First-principles data

* wurtzite SnC (space group P63mc): TM calculated band gap 0.93 eV
* ordered ZnSe0.25Te0.75 (space group Cmmm, no. 65): PBEsol density of states within about 0.2 eV of the Fermi level 0.438 states/eV per atom, shear modulus (Hill average) 25.02 GPa, Young's modulus (Hill average) 66.89 GPa, Poisson's ratio (Hill average) 0.337, longitudinal speed of sound in a polycrystal 3.823 km/s, transverse speed of sound in a polycrystal 1.898 km/s
* ReFe2Al (space group F-43m, no. 216), on the lattice of MnFe2Al: SevenNet-0 (machine-learned potential) bulk modulus 228 GPa
* CdHg3S4 (space group R3m), +2.4% uniaxial strain along [11-20]: HSE06 calculated band gap 0.63 eV
* SrBaBi (space group I4/mmm): LAK (remark: doubtful: it includes the strain energy of another functional's geometry) energy of formation -0.76 eV per atom
* SrMg3PbN4 (space group Cm, no. 8), -1.5% uniaxial strain along [001]: HSE06 calculated smallest direct gap 1.382 eV
* C2H6Br2SSe (space group P21/c, no. 14), at 1 GPa: r2SCAN+D3(BJ) lowest optical phonon at the zone centre (negative if imaginary) 19.11 cm⁻¹
* Cr4Al3 (space group I4/mmm), -0.8% biaxial strain in the (001) plane: PBEsol net moment 0.11 μB per atom
* Pb2Sn2MgS5 (space group R3m, no. 160), at 4 GPa: HSE06 density of states within about 0.2 eV of the Fermi level 0.015 states/eV per atom
* HfTaFe4 (space group P-3m1, no. 164): r2SCAN (remark: doubtful: two programs disagree under PBEsol) density of states within about 0.4 eV of the Fermi level 0.688 states/eV per atom
* SiBr3 (space group R-3): HSE06+BSE binding energy of the lowest direct exciton 1.740 eV, energy of the lowest bright exciton 3.694 eV, refractive index at 589 nm with excitons 1.888
* Hg3Zn2S5 (space group R3m): PBEsol volume 22.9 Å³ per atom
* EuHf3Mn4Ge4 (space group Pm, no. 6): PBE+U energy of formation -0.36 eV per atom
* Mn3B7O13Br (space group F-43c, no. 219), spins up-up-down: TASK largest spin moment on one atom 4.645 μB
* TaRuCoGa (space group F-43m, no. 216): HISS density of states within about 0.2 eV of the Fermi level 0.229 states/eV per atom, spin polarisation near the Fermi level 100 %, largest spin moment on one atom 1.573 μB
* ScIrCoSi (space group F-43m, no. 216): PET-OMat-S (machine-learned potential) lowest optical phonon at the zone centre (negative if imaginary) 162.1 cm⁻¹
* MgHgSeTe (space group P3m1): BEEF-vdW energy of formation -0.54 eV per atom
* C6H12N3OP (space group R3m, no. 160), at 4 GPa: PET-OMat-S+D3(BJ) (machine-learned potential) volume 6.6 Å³ per atom [experiment: C6H12N3OP (R3m) at ambient pressure: volume = 7.89 Å³/atom (diffraction)]
* PdAuAg2Bi6 (space group P2): PBEsol calculated band gap 0.00 eV
* LaTiAgN (space group Cmcm, no. 63): r2SCAN density of states within about 0.2 eV of the Fermi level 0.510 states/eV per atom
* Pb6CdSnS8 (space group P2/m, no. 10): SevenNet-0 (machine-learned potential) energy of formation -0.52 eV per atom
* Mo3S4Te2 (space group P-3m1): optB88-vdW density of states within about 0.2 eV of the Fermi level 0.345 states/eV per atom
* Li2TeCl6 (space group P-31m, no. 162), +3% uniaxial strain along [1-100]: HSE06+D3 volume 24.4 Å³ per atom
* MgPdGa (space group P21/c, no. 14): rev-vdW-DF2 (remark: doubtful: it includes the strain energy of another functional's geometry) energy of formation -0.48 eV per atom
* Cd4ZnHgSe6 (space group P1, no. 1): Stillinger-Weber (force field) shear modulus (Hill average) 28.97 GPa, Young's modulus (Hill average) 74.10 GPa, Poisson's ratio (Hill average) 0.279, longitudinal speed of sound in a polycrystal 3.927 km/s, transverse speed of sound in a polycrystal 2.175 km/s, elastic Debye temperature 240.8 K
* MnInAl2 (space group I4/mmm): PBEsol orbital moment of the most magnetic element 0.033 μB
* W2RuCo5 (space group Amm2), +1.5% uniaxial strain along [010]: r2SCAN volume 11.9 Å³ per atom
* RhCo2Ir2Al5 (space group P4/mmm): r2SCAN density of states within about 0.2 eV of the Fermi level 0.180 states/eV per atom, spin polarisation near the Fermi level 36.81 %, shear modulus (Hill average) 131.2 GPa, Young's modulus (Hill average) 327.6 GPa, elastic constant C11 375.4 GPa, elastic constant C12 139.9 GPa
* Co2Fe2PtNi3 (space group I4mm, no. 107): PBEsol bulk modulus 230 GPa
* Mn3CoNi4 (space group P4/mmm), +3% biaxial strain in the (001) plane: MEAM (force field) energy relative to the unstrained cell 11.61 meV/atom, mean in-plane stress, positive in tension 5.162 GPa
* Zr3Ta5N8 (space group Amm2, no. 38): HSE06 energy of formation -1.38 eV per atom
* cubic ZrO2: rigid-ion Morse (force field) energy relative to the Pbcn structure 66.11 meV/atom